Calculated properties

Calculations on a (0001)-oriented surface of Ir<sub>3</sub>Cu<sub>2</sub> (R-3m) (10.7 Å slab) with optB88-vdW yield an electronic DOS in a window of about ±0.2 eV centered on the Fermi energy of 1.566 states/eV per atom.
Calculations on Zr substituting for Ti in TiIrCo2 (P4/mmm) (1 in 8) with r2SCAN+SOC yield a substitution energy E<sub>sub</sub> of 0.52 eV.
Measurements on Cu2ZnSiS4 (Pmn21) find a = 7.437, b = 6.4, c = 6.139 Å (single crystal, 296 K, single-crystal X-ray diffraction, on the paper's own axes). With r2SCAN, we obtain for wurtz-stannite Cu<sub>2</sub>ZnSiS<sub>4</sub> a cell length a of 7.312 Å, a unit cell dimension b of 6.410 Å and a lattice parameter c of 6.115 Å.
Calculations on Y<sub>4</sub>HfN<sub>5</sub> (I4/m) with PET-OMAD-S (machine-learned potential) yield an elastic tensor component C<sub>44</sub> of 133.4 GPa, a ν<sub>VRH</sub> of 0.216, a longitudinal wave speed c<sub>L</sub> in a polycrystal of 7.217 km/s, a polycrystalline shear wave velocity of 4.345 km/s and an elastic Debye temperature θ<sub>D</sub> of 600.4 K.
Calculations on substitutional Ga on the Li site (Ga<sub>Li</sub>) in Li<sub>2</sub>BaMg<sub>2</sub>Si<sub>2</sub> (R-3m) (substituted fraction x = 1/14) with PBEsol yield a substitution energy E<sub>sub</sub> of 0.02 eV.
With SevenNet-l3i5 (machine-learned potential), we obtain for MgNi<sub>4</sub>Ag<sub>4</sub> (I4/mmm) a cell volume per atom of 15.0 Å³/atom.
Experiment gives SrCO3 (Pnma) a static permittivity of 8.85 (powder, 298 K, dielectric measurement at 200 kHz). With PBEsol, we obtain for SrCO3 (P21/m) a static relative permittivity of 8.0.
Calculations on a (10-10)-oriented surface of Ti<sub>2</sub>Co<sub>3</sub>Ga (P-3m1) (10.6 Å slab) with r2SCAN (remark: doubtful) yield a surface energy γ of 2.65 J/m².